## tetragonal Hf₄Pt₄TlInSb₂ in I4̄, no. 82
HSE06 hybrid DFT results
mass per unit volume: 13.45 g/cc
average nearest-neighbor distance ⟨dNN⟩: 2.725 Å
a: 6.324 Å
c lattice constant: 12.70 Å
Tl-site bond length averaged over the 4 nearest neighbours: 2.804 Å

## hexagonal Hf₄InC₂Sb in P6̄m2, no. 187, 5 GPa
r2SCAN-L results
V/N: 17 Å³/atom

## tetragonal Ti₄RuFe₃ in I4/mmm, no. 139, -2.25% (001) biaxial strain
r2SCAN meta-GGA results
density of states within about 0.4 eV of the Fermi energy: 0.331 states/eV per atom
E(ε) − E(0): 21.34 meV atom⁻¹
average in-plane normal stress (+ tensile, − compressive): -11.23 GPa

## FeCo2Ni in P4/mmm
GGA-PBEsol results
C12: 196.5 GPa
C13: 190.4 GPa
C33: 300.7 GPa
C44: 168.5 GPa
largest on-site spin moment: 2.602 μ_B
νH: 0.299

## tetragonal CsRbRhCl₄Br₂ in I4̄m2, no. 119
GGA-PBEsol results
mass per unit volume: 4.019 g/cc
average nearest-neighbor distance ⟨dNN⟩: 2.621 Å
a: 7.306 Å
c lattice constant: 9.642 Å
Rh-site bond length averaged over the 6 nearest neighbours: 2.364 Å

## monoclinic Ir₃RhAl₄ in P2/m, no. 10
PET-MAD-S 1.6 (machine-learned potential) results
formation energy: -0.9 eV per atom

## AlGaP2Te4Se4 in P1
HSE06 hybrid DFT results
computed band gap: 1.5 eV

## Hf5Bi4 in I4/m
MACE-MPA-0 (machine-learned potential) results
G_VRH: 27.26 GPa
Young's modulus E in the Hill approximation: 69.50 GPa
C11: 82.87 GPa
C12: 49.50 GPa
C13: 36.54 GPa
C33: 62.34 GPa

## cubic Rb₂MgCaF₆ in Fm3̄m, no. 225
GGA-PBEsol results
bulk elastic modulus: 62 GPa

## orthorhombic Pb₅STe₂Se₂ in Imm2, no. 44, uniaxially strained by +1.5% along [010]
PET-OMAD-S (machine-learned potential) results
V/N: 30 Å³/atom

## α-CF₄
HSE06+BSE results
binding energy Eb of the lowest-energy direct exciton: 3.405 eV
excitation energy of the lowest-lying bright excitonic state: 9.574 eV
n_BSE(589 nm): 1.337

## W3S2Se2Te2 in P3m1, -2% biaxial strain in the (0001) plane
rev-vdW-DF2 results
E(ε) − E(0): 12.60 meV atom⁻¹
average in-plane normal stress (+ tensile, − compressive): -4.709 GPa

## cotunnite HfO₂ in Pnma, no. 62, uniaxially strained by +2% along [010]
BEEF-vdW results
computed Eg^dir: 3.740 eV
experimental value: unstrained HfO2 (monoclinic, P21/c): smallest direct gap 5.61 eV (powder, 300 K, diffuse reflectance)

## tetragonal ZrNCl in P4/nmm, no. 129, constrained to the UNCl lattice
HSE06+BSE results
binding energy Eb of the lowest-energy direct exciton: 0.301 eV
excitation energy of the lowest-lying bright excitonic state: 3.046 eV
n_BSE(589 nm): 2.741

## rhombohedral Sb₂Te₃ in R3̄c, no. 167, uniaxially strained by +2% along [11̄00]
SCAN results
computed band gap: 0.0 eV
experimental value: Sb2Te3 (phase not stated): band gap 0.3 eV (approximate value, p-type)

## orthorhombic MgNiGaO₄ in Imma, no. 74, -0.5% (100) biaxial strain
BEEF-vdW results
density of states within about 0.4 eV of the Fermi energy: 0.189 states/eV per atom
spin polarization near the Fermi level: 79.88 %
largest on-site spin moment: 0.768 μ_B

## tetragonal FeZn₂InN in P4/mmm, no. 123
GGA-PBEsol results
remark: not the ground state
density of states within about 0.2 eV of the Fermi energy: 0.520 states/eV per atom
spin polarization near the Fermi level: 15.22 %
largest on-site spin moment: 0.578 μ_B

## monoclinic MnPtO₄ in C2/m, no. 12
vdW-DF2 results
remark: doubtful
electron effective mass: 1.73 mₑ

## monoclinic K₂HgSe₂ in C2/m, no. 12
r2SCAN+D4 results
electron effective mass: 0.38 mₑ

## rhombohedral ordered WS₁.₅Se₀.₅ in R3m, no. 160
Hartree-Fock results
computed Eg^dir: 5.335 eV

## monoclinic TaNbN in Cm, no. 8, +1.5% (001) biaxial strain, out-of-plane dimension fixed
GGA-PBEsol results
remark: doubtful
E(ε) − E(0): 11.19 meV atom⁻¹

## SrCo6As2 in P4/mmm
GGA-PBEsol results
V/N: 14 Å³/atom

## trigonal Ca₂Al₂Te₅ in P3̄m1, no. 164, +1.6% (0001) biaxial strain
HSE06+D3 results
lattice strain Δd/d0 of the (0001) planes: -1.063 %

## triclinic CaLaMg₄Cu₄ in P1̄, no. 2
GGA-PBEsol results
formation energy: -0.1 eV per atom